Simulation summary

Formula	Symmetry	System	Method	Remark	Result	experiment
VPb2Br6	C2/m	on the lattice of VPb2I6	r²SCAN	-	largest single-site spin moment (m_max) 2.676 μ_B	-
Rb2CrF5	P4/mmm	-	r²SCAN	-	largest single-site spin moment (m_max) 2.522 μ_B	-
K2FeGeTe4	I-42m	+1% uniaxial strain along [001]	mTASK	doubtful: the run may have ended in a false, metastable or unconverged electronic or spin state	largest single-site spin moment (m_max) 3.685 μ_B	-
ZrVI6	P-31m	at 8 GPa	PBEsol0	not the ground state	largest single-site spin moment (m_max) 2.616 μ_B	-
CuNiGe3O8	Cm	-1.5% biaxial strain in the (100) plane	HSE	-	largest single-site spin moment (m_max) 1.737 μ_B; mean biaxial stress (tension positive) -7.077 GPa	-
CuMoO4-III	P-1	-4.5% biaxial strain in the (010) plane	HSE	not the ground state	largest single-site spin moment (m_max) 0.767 μ_B; E_strain 29.56 meV/atom; mean biaxial stress (tension positive) -9.734 GPa	-
CuAlGaO4	Imma	-	HSE	-	largest single-site spin moment (m_max) 0.803 μ_B	-
La2TiInO6	R-3	-	LDA+U	-	largest single-site spin moment (m_max) 0.825 μ_B	-
TaIrCoAl	R3m	-3% biaxial strain in the (110) plane	HSE	-	largest single-site spin moment (m_max) 1.776 μ_B	-
Y2MoWO8	C2	-	HSE	-	largest single-site spin moment (m_max) 1.144 μ_B	-
LiFe2IO6	R3	-	GGA-PBEsol	-	largest single-site spin moment (m_max) 3.523 μ_B	-
Cs2MoOBr5	I4mm	on the lattice of Cs2MoOCl5	DFT-LDA	-	largest single-site spin moment (m_max) 0.886 μ_B	-
LaFeF6	Fm-3m	-0.8% biaxial strain in the (110) plane	GGA-PBEsol	-	largest single-site spin moment (m_max) 4.053 μ_B; E_strain 0.933 meV/atom; mean biaxial stress (tension positive) -0.984 GPa	-
InMnGaF6	P312	-1.5% biaxial strain in the (0001) plane	AM05	-	largest single-site spin moment (m_max) 4.589 μ_B; E_strain 2.090 meV/atom; mean biaxial stress (tension positive) -1.314 GPa	-
Fe2Ga2S5	P-3m1	+2.4% uniaxial strain along [11-20], other dimensions held	r2SCAN+rVV10	not the ground state	largest single-site spin moment (m_max) 3.574 μ_B; E_strain 3.210 meV/atom; axial stress under uniaxial loading (tensile positive) 2.549 GPa	-
GeCu2O4	C2/c	+2.4% uniaxial strain along [100]	mBEEF	-	largest single-site spin moment (m_max) 0.688 μ_B	unstrained GeCu2O4 (I41/amd): ordered moment = 0.89 μB (for Cu, 2 K, neutron powder diffraction)
Cu2CrInO4	C2/m	-	r²SCAN	not the ground state	largest single-site spin moment (m_max) 2.644 μ_B	-
Ni2PdO4	Cmmm	-	HSE	-	largest single-site spin moment (m_max) 1.726 μ_B	-
Fr2MoOI5	I4mm	-4.5% uniaxial strain along [110], other dimensions held	LAK	not the ground state	largest single-site spin moment (m_max) 0.897 μ_B	-
Rb4IrO4	C2/m	-	SCAN+rVV10	-	largest single-site spin moment (m_max) 1.645 μ_B	-
ZnMnF6	R-3	on the lattice of ZnIrF6	MVS	-	largest single-site spin moment (m_max) 2.957 μ_B	-
CaMo2O4	I4_1/amd	+3.6% uniaxial strain along [100], other dimensions held	LAK	-	largest single-site spin moment (m_max) 2.286 μ_B	-
CaLa2VO6	R-3	-	M06-SX	-	largest single-site spin moment (m_max) 0.978 μ_B	-
Cs2KMoBrF5	I4mm	-3% biaxial strain in the (001) plane	r2SCAN+D3(BJ)-ATM	-	largest single-site spin moment (m_max) 1.951 μ_B; E_strain 6.908 meV/atom; mean biaxial stress (tension positive) -1.226 GPa	-